First-principles data

hexagonal ThAuSi (#187) by r2SCAN with the coupling to phonons -> Sommerfeld coefficient γ in r2SCAN 11.59 mJ/(mol K²)
tetragonal Fe8Si(321) (#139) by r2SCAN -> work function 3.87 eV
L12 Mg3In(110) by r2SCAN -> work function 3.76 eV
cubic TiMoTc2 (#225) by r2SCAN -> shear modulus 126 GPa, Young's modulus 326 GPa
trigonal ordered CuIn0.5Ga0.5O2(10-10) (#164) by r2SCAN -> ionization potential 5.00 eV
orthorhombic RbCu5Se3 (#51) by r2SCAN -> volume 19.9 Å³ per atom
defect chalcopyrite zinc indium selenide by r2SCAN -> density 5.28 g/cm³, energy above competing phases -20 meV/atom, cohesive energy 3.10 eV/atom [experiment: density = 5.44 g/cm³ (defect chalcopyrite)]
GdPt2O4 (I41/a), (101) surface by r2SCAN -> surface energy 1.63 J/m²
Tl2S5 (P212121) by r2SCAN+rVV10 -> volume 25.7 Å³ per atom [experiment: volume = 25.97 Å³/atom (diffraction)]
cubic AgAuZn2(110) (#225) by r2SCAN -> work function 4.72 eV
tetragonal Mg2Rh4GaGe (#123) by r2SCAN, for the best-conducting or the mean polarisation (remark: above a zero of ε1 at 0.91 eV that is too damped to count) -> energy of the lowest plasmon for the best-conducting or the mean polarisation 18.76 eV
hexagonal ScBC(0001) (#194) by r2SCAN -> surface energy 2.35 J/m²
orthorhombic Sr3Ag4Ga4 (#71) by LDA -> volume 22.4 Å³ per atom
orthorhombic Hf3SnC (#63) by r2SCAN -> bulk modulus 144 GPa
tetragonal Rb2HgSnTe4 (#121) by r2SCAN -> density 5.55 g/cm³, energy above competing phases -21 meV/atom, cohesive energy 2.50 eV/atom
hexagonal Sr3(BO3)As (#194) by strained cells' stresses (r2SCAN+rVV10) -> longitudinal modulus, as AMSET was given it 118 GPa
tetragonal ordered Mg0.25Cd0.25Zn0.5Te(103) (#121) by r2SCAN+rVV10 -> surface energy 0.54 J/m²
Ruddlesden–Popper Sr3Ti2O7 by r2SCAN -> lattice thermal conductivity in its best direction at 300 K by the Boltzmann equation in r2SCAN 5.83 W/(m K)
tetragonal Pd5ZnP(113) (#123) by r2SCAN -> surface energy 1.50 J/m²
monoclinic Sc3Se2S2(001) (#12) by r2SCAN+rVV10 -> surface energy 0.64 J/m²
orthorhombic Ti3AlO (#63) by r2SCAN -> resistivity at 300 K of a square wire 8 nm wide in r2SCAN, with any correction for spin-orbit coupling 33.5 μΩ cm, Drude lifetime of the electrons at 300 K in r2SCAN, with any correction for spin-orbit coupling 10.9 fs, phonon-limited resistivity at 77 K by Ziman's formula in r2SCAN, with any correction for spin-orbit coupling 4.82 μΩ cm, plasma energy in r2SCAN 3.02 eV, rise of the phonon-limited resistivity with temperature at 300 K in r2SCAN, with any correction for spin-orbit coupling 0.401 % per K, ratio of the highest to the lowest resistivity by direction in r2SCAN, with any correction for spin-orbit coupling 3.87
orthorhombic nickel arsenate by Boltzmann equation in r2SCAN+U+rVV10 -> share of the lattice thermal conductivity that is tunnelling between modes at 300 K by the Boltzmann equation in r2SCAN+U 3.00 %, mean width of the phonons, as a share of their frequency, at 300 K by the Boltzmann equation in r2SCAN+U 1.20 %
orthorhombic Sc6Fe2Tl(110) (#71) by r2SCAN -> work function 3.51 eV
monoclinic Cs2Na2IrO4(010) (#12) by r2SCAN -> surface energy 0.46 J/m²